First-principles data

Task: estimate the PET-OMat-S (machine-learned potential) result for AlBi2ScO6 in R3, #146.
Answer: bulk modulus B 112 GPa

Task: estimate the DFT (PBE) result for WSrO4 in I41/amd, #141.
Answer: bulk modulus B 59 GPa
Experiment gives WSrO4 (scheelite, I41/a) a bulk modulus of 63 GPa (powder, ADXRD in diamond-anvil cell).

Q: What does SevenNet-0 (machine-learned potential) give for PtFe2Mn in P3m1, #156?
A: The bulk modulus B is 148 GPa.

Q: What does DFT (PBE) give for Si3CO8 in C2, #5?
A: The bulk modulus B is 34 GPa.